crystal; symmetry; system; theory; result; expt.
BaSr₃H₄N₄; Imm2, No. 44; -; r²SCAN; "cell parameter a 5.314 angstrom; lattice parameter b 11.16 angstrom; c 6.410 angstrom; mass per unit volume 4.021 g cm⁻³; mean nearest-neighbour distance 1.514 angstrom"; -
K₄GaBr₅; I4, No. 79; +3% biaxial strain in the (001) plane; r²SCAN; "cell parameter a 10.66 angstrom; c 6.536 angstrom; mass per unit volume 2.797 g cm⁻³; mean nearest-neighbour distance 3.160 angstrom; minimum distance from Ga to its nearest neighbors 2.749 angstrom; distance from Ga to its farthest first-shell neighbor 3.335 angstrom"; -
WAl; Fd3̄m, No. 227; -; r²SCAN; "cell parameter a 6.220 angstrom; mass per unit volume 11.64 g cm⁻³; mean nearest-neighbour distance 2.693 angstrom"; -
InAlN₂; P3m1, No. 156; at 4 GPa; r²SCAN; "cell parameter a 3.282 angstrom; c 5.423 angstrom; mass per unit volume 5.576 g cm⁻³; mean nearest-neighbour distance 1.937 angstrom; minimum distance from Al to its nearest neighbors 1.847 angstrom; distance from Al to its farthest first-shell neighbor 1.970 angstrom"; -
TaRuCo; P6₃/mmc, No. 194; at 9 GPa; r²SCAN; "cell parameter a 4.182 angstrom; c 5.227 angstrom; mass per unit volume 14.30 g cm⁻³; mean nearest-neighbour distance 2.481 angstrom; minimum distance from Ru to its nearest neighbors 2.613 angstrom; distance from Ru to its farthest first-shell neighbor 2.746 angstrom"; -
Al₃Ni₂; Immm, No. 71; -1% biaxial strain in the (100) plane; r²SCAN; "cell parameter a 2.827 angstrom; lattice parameter b 3.596 angstrom; c 12.66 angstrom; mass per unit volume 5.119 g cm⁻³; mean nearest-neighbour distance 2.398 angstrom; minimum distance from Al to its nearest neighbors 2.394 angstrom"; unstrained Al3Ni2 (P-3m1): density 4.9 g/cm³
CsRb₂Au₃Bi₂; R3̄m, No. 166; -; r²SCAN; "cell parameter a 6.630 angstrom; c 22.39 angstrom; mass per unit volume 7.674 g cm⁻³; mean nearest-neighbour distance 3.122 angstrom"; -
B₃N₂P; Imm2, No. 44; -0.5% biaxial strain in the (100) plane; r²SCAN; "cell parameter a 2.792 angstrom; lattice parameter b 8.380 angstrom; c 3.928 angstrom; mass per unit volume 3.304 g cm⁻³; mean nearest-neighbour distance 1.637 angstrom; minimum distance from B to its nearest neighbors 1.588 angstrom"; -
SrCaO₄; C2, No. 5; -; r²SCAN; "cell parameter a 7.021 angstrom; lattice parameter b 3.741 angstrom; c 7.241 angstrom; mass per unit volume 3.802 g cm⁻³; mean nearest-neighbour distance 1.819 angstrom; conventional unit-cell parameter β 118.3 °"; -
ScCuGa₂; R3̄m, No. 166; -; r²SCAN; "cell parameter a 4.050 angstrom; c 14.22 angstrom; mass per unit volume 6.115 g cm⁻³; mean nearest-neighbour distance 2.551 angstrom"; -
hexagonal lithium phosphide; -; at 6 GPa; r²SCAN; "cell parameter a 4.064 angstrom; mass per unit volume 1.669 g cm⁻³; mean nearest-neighbour distance 2.363 angstrom; minimum distance from P to its nearest neighbors 2.346 angstrom; distance from P to its farthest first-shell neighbor 2.631 angstrom; volumetric strain -11.21 %"; "Li3P (Na3As type, P63/mmc) at ambient pressure: a = 4.273, c = 7.595 Å; Li3P (hexagonal, P63/mmc) at ambient pressure: density 1.43 g/cm³"
chalcostibite CuSbS2; Pnma; +2.4% uniaxial strain along [100]; HSE06; "cell parameter a 6.213 angstrom; lattice parameter b 3.795 angstrom; c 14.50 angstrom; mass per unit volume 4.845 g cm⁻³; mean nearest-neighbour distance 2.360 angstrom; minimum distance from S to its nearest neighbors 2.332 angstrom"; "CuSbS2 (Pnma): a = 6.016, b = 3.797, c = 14.499 Å (powder XRD, on the paper's own axes); unstrained CuSbS2 (chalcostibite, Pnma): density 4.95 g/cm³"
AgSnBr₃; P1, No. 1; -; GGA-PBEsol; "cell parameter a 4.315 angstrom; lattice parameter b 6.018 angstrom; c 6.935 angstrom; mass per unit volume 4.569 g cm⁻³; mean nearest-neighbour distance 2.689 angstrom; mean nearest-neighbour (NN) distance of tin for a coordination number of 6 2.993 angstrom"; -
Sr₂AgAuO₄; C2/m, No. 12; -; r²SCAN; "cell parameter a 7.071 angstrom; lattice parameter b 9.837 angstrom; c 3.597 angstrom; mass per unit volume 7.223 g cm⁻³; mean nearest-neighbour distance 2.156 angstrom; conventional unit-cell parameter β 90.74 °"; -
Cd₄ZnSTe₄; R3m, No. 160; -0.5% biaxial strain in the (11-20) plane; HSE06; "cell parameter a 4.471 angstrom; c 54.84 angstrom; mass per unit volume 5.523 g cm⁻³; mean nearest-neighbour distance 2.692 angstrom; minimum distance from Zn to its nearest neighbors 2.653 angstrom; distance from Zn to its farthest first-shell neighbor 2.711 angstrom"; -
HfPtSSe₃; P3m1, No. 156; -; HSE06+D3; "cell parameter a 3.681 angstrom; c 11.72 angstrom; mass per unit volume 7.756 g cm⁻³; mean nearest-neighbour distance 2.533 angstrom; minimum distance from S to its nearest neighbors 2.534 angstrom; distance from S to its farthest first-shell neighbor 2.534 angstrom"; -
CsRbK₂Au₂Sb₂; Pm, No. 6; -1% biaxial strain in the (001) plane; r²SCAN; "cell parameter a 6.499 angstrom; lattice parameter b 6.845 angstrom; c 7.048 angstrom; mass per unit volume 5.215 g cm⁻³; mean nearest-neighbour distance 3.126 angstrom; minimum distance from Au to its nearest neighbors 2.658 angstrom"; -
Ta₂NbN₃; P6₃/mmc, No. 194; -; r²SCAN; "cell parameter a 2.911 angstrom; c 17.62 angstrom; mass per unit volume 12.76 g cm⁻³; mean nearest-neighbour distance 2.220 angstrom"; -
SiC (silicon carbide); Imm2, No. 44; at 2 GPa; r²SCAN; "cell parameter a 3.059 angstrom; lattice parameter b 5.621 angstrom; c 5.198 angstrom; mass per unit volume 2.981 g cm⁻³; mean nearest-neighbour distance 1.747 angstrom; minimum distance from C to its nearest neighbors 1.622 angstrom"; SiC (α (hexagonal), P63mc) at ambient pressure: density 3.21 g/cm³
In₅AlSb₆; R3, No. 146; -; r²SCAN; "cell parameter a 7.923 angstrom; c 22.61 angstrom; mass per unit volume 5.397 g cm⁻³; mean nearest-neighbour distance 2.767 angstrom"; -
CsLiI₂; P4/nmm, No. 129; +3% uniaxial strain along [001]; r²SCAN; "cell parameter a 5.609 angstrom; c 10.97 angstrom; mass per unit volume 3.788 g cm⁻³; mean nearest-neighbour distance 3.116 angstrom; minimum distance from Li to its nearest neighbors 2.753 angstrom; distance from Li to its farthest first-shell neighbor 2.963 angstrom"; -
Si₄C₃Ge; Pmm2, No. 25; +2% biaxial strain in the (001) plane; r²SCAN; "cell parameter a 3.185 angstrom; lattice parameter b 6.884 angstrom; c 4.601 angstrom; mass per unit volume 3.638 g cm⁻³; mean nearest-neighbour distance 1.975 angstrom; minimum distance from Ge to its nearest neighbors 2.316 angstrom"; -
VW₃; P4/mmm, No. 123; -; r²SCAN; "cell parameter a 4.413 angstrom; c 3.126 angstrom; mass per unit volume 16.43 g cm⁻³; mean nearest-neighbour distance 2.704 angstrom"; -
NaBaAgSnS₄; I4̄, No. 82; -; r²SCAN; "cell parameter a 7.122 angstrom; c 8.153 angstrom; mass per unit volume 4.137 g cm⁻³; mean nearest-neighbour distance 2.585 angstrom; minimum distance from Ba to its nearest neighbors 3.343 angstrom; distance from Ba to its farthest first-shell neighbor 3.367 angstrom"; -